DFT-r2SCAN gives trigonal Ta₃NbSi₄C₈ [P3m1] a unit-cell edge length a of 3.212 Å and a lattice parameter c of 21.93 Å. DFT-PBEsol gives alpha-Sr2VO4 [I4/mmm] a unit-cell edge length a of 3.783 Å, a lattice parameter c of 12.60 Å, a calculated density of 5.347 g/cm³, an average distance from each atom to its closest neighbor of 2.085 Å and a separation of the closest pair of atoms of 1.891 Å. In the lab, it shows a = 3.837, c = 12.569 Å (single crystal, single-crystal diffraction). PBE+D3(BJ) predicts that a S substitutional on Se (S_Se) (site 1 of 3) in trigonal Bi₂TeSe [P3m1] (1 out of 9) has a unit-cell edge length a of 4.314 Å, a lattice parameter c of 23.07 Å, a doped-site bond distance d_avg, averaged over the 3 nearest neighbours of 2.811 Å and a per-atom volume change ΔV/V0 of -0.497 %. DFT-PBE predicts that a N substitutional on O (N_O) (2-fold site) in orthorhombic Au₂O₃ [Fdd2] (doped with 5.56% nitrogen) has a unit-cell edge length a of 10.63 Å, a unit-cell parameter b of 12.99 Å, a lattice parameter c of 4.050 Å, a doped-site bond distance d_avg, averaged over the 2 nearest neighbours of 1.962 Å and a per-atom volume change ΔV/V0 of 0.489 %.